crystal, symmetry, system, method, calculated Eg (direct) [eV], measured
r-BN, R3m, -, HSE06@PBE, 6.132, "BN (hexagonal layered, P63/mmc): smallest direct gap = 6.36 eV (film, 300 K, photocurrent excitation spectroscopy)"
wurtzite GaP, "P63mc, No. 186", "uniaxial strain ∥ [11-20]: +2.4%, transverse dimensions constant", PBE0@PBE, 2.422, "GaP (wurtzite, P63mc): band gap = 2.13 eV (nanostructure, 4 K)"
Mg2ZnO3, "I4/mmm, No. 139", (001) plane strained biaxially by +0.8%, PBE0@PBE, 5.702, -
8H-ZnS, P63mc, "-3% biaxial strain in the (0001) plane, other dimensions held", HSE06@PBE, 3.395, "unstrained ZnS (8H, P63mc): band gap = 3.83 eV"
GaAlN2, "P3m1, No. 156", (11-20) plane strained biaxially by +2%, HSE06@PBE, 3.799, -
Cs2TlBiCl6, "Fm-3m, No. 225", constrained to the Cs2TlBiBr6 lattice, HSE06@PBE, 3.455, -
CdZn3O4, "Cm, No. 8", (001) plane strained biaxially by +0.75%, HSE06@PBE, 1.887, "CdZn3O4 (alloy, P63mc): band gap = 2.46 eV (film, near-band-edge luminescence)"
NaBiS2, "I41/amd, No. 141", -, HSE06@PBE, 1.301, "NaBiS2 (alloy, Fm-3m): band gap = 1.4 eV (nanostructure, optical absorption)"